Calculated properties

| Crystal | Symmetry | Case | experimental value | Functional | Remark | Result |
|---|---|---|---|---|---|---|
| chromia (Cr2O3) | R-3c | - | band gap 3.5 eV (eskolaite) | optB86b-vdW | not the ground state | calculated electronic band gap 0.60 eV |
| Zn2HfSiO6 | R3 | - | - | revPBE | - | mh* (harmonic average over directions) 3.008 m0 |
| Sr5Re5Si6 | Cm | - | - | AM05 | - | density of states within about 0.4 eV of the Fermi energy 0.622 states/eV per atom |
| Cd4ZnS3Se2 | R3m | (0001)-plane biaxial strain: +2.4%, cell clamped out of plane | - | r²SCAN | - | average distance from each atom to its closest neighbor 2.561 angstrom; minimum first-shell distance around Se 2.467 angstrom; longest Se–X distance (X = first-shell neighbor) 2.673 angstrom |
| O1-nickel dioxide | P-3m1 | -1.5% biaxial strain parallel to (0001) | - | r2SCAN+rVV10 | - | lowest optical phonon frequency at Γ (imaginary shown as negative) 541.9 1/cm |
| AgCrSeTe | R3m | +1.5% biaxial strain in the (0001) plane | - | r²SCAN | - | calculated electronic band gap 0.00 eV |
| chalcopyrite cadmium germanium phosphide | - | -1.5% uniaxial deformation along [100] | unstrained CdGeP2 (I-42d): a = 5.741, c = 10.775 Å; unstrained CdGeP2 (chalcopyrite, I-42d): density 4.48 g/cm³ | r²SCAN | - | unit-cell edge length c 10.90 angstrom; volumetric mass density 4.585 g/cm³; average distance from each atom to its closest neighbor 2.389 angstrom; minimum first-shell distance around Cd 2.558 angstrom; longest Cd–X distance (X = first-shell neighbor) 2.560 angstrom; mean lateral strain ε_lat 0.525 % |
| Nb2WCrN4 | Fmm2 | - | - | PBE | - | density of states within about 0.4 eV of the Fermi energy 0.298 states/eV per atom; spin polarization near EF 40.05 %; maximum spin magnetic moment on a single atom 1.710 μ_B |